compound & symmetry & system & functional & remark & computed band gap [eV] & expt. \\
\hline
MoO3 & - & sheet, +1% uniaxial strain in its plane, at right angles to a shortest lattice vector & HSE03 & - & 3.09 & - \\
BaHg$_2$As$_2$ & I4/mmm, no. 139 & +1.2% uniaxial strain along [110] & LAK & - & 0.00 & - \\
Zn$_4$GeSiO$_8$ & I$\bar{4}$, no. 82 & +1.5% uniaxial strain along [001] & PBE & - & 2.42 & - \\
gray selenium (Se) & - & - & PBE+D3(BJ) & - & 0.45 & band gap 1.8 eV (298 K) \\
CaSrTi$_2$O$_6$ & P4/mmm, no. 123 & on the lattice of CaSrZr2O6 & revTPSS & - & 1.64 & - \\
MoVSn$_2$Se$_8$ & Pm, no. 6 & - & LAK & - & 0.00 & - \\
B2AsSb & P3m1 & -1.6% biaxial strain in the (0001) plane & PBEsol & - & 0.45 & - \\
wurtzite InN & P6$_3$mc, no. 186 & +1% biaxial strain in the (0001) plane & PBE0 & doubtful: the step to a band edge, which was taken from another method's bands, may not hold here & 1.36 & unstrained InN (P63mc): band gap 0.7 eV (photoluminescence) \\